DFT results

Experimentally, PrB6 (Pm-3m) has a volume of 10.00 Å³/atom (diffraction). cubic PrB6 (space group No. 221) was studied in r²SCAN, where its volume per atom equals 10.1 Å³ per atom. Within rev-vdW-DF2, monoclinic W2YbKO8 is found to have a volume per atom of 13.1 Å³ per atom. C14 HfAl2 (space group P63/mmc) was studied in HSEsol, where its volume per atom equals 16.9 Å³ per atom. Experimentally, Bi3O4Cl (C2/c) has a volume of 18.66 Å³/atom (293 K, diffraction). monoclinic Bi3O4Cl (space group No. 15) was studied in HSE, where its volume per atom equals 19.4 Å³ per atom. Measurements on CuCdSe2O6 (P21/c) find a volume of 14.13 Å³/atom (293 K, diffraction). Within RPBE, monoclinic CuCdSe2O6 (space group No. 14) (remark: it relaxed far from the starting structure) is found to have a volume per atom of 18.0 Å³ per atom. In experiments on SnZnLi2Se4 (Pc), the volume is 24.45 Å³/atom (296 K, diffraction). wurtz-kesterite SnZnLi2Se4 was studied in GGA-PBE, where its volume per atom equals 25.6 Å³ per atom. When Pb2MnO4 (P-421c) is measured, the volume is 14.98 Å³/atom (diffraction). Pb2MnO4 (space group P-421c) was studied in RPBE, where its volume per atom equals 16.7 Å³ per atom. Measurements on Ta4Na2O11 (R-3c) find a volume of 11.92 Å³/atom (293 K, diffraction). natrotantite (Ta4Na2O11) was studied in AM05, where its volume per atom equals 12.0 Å³ per atom.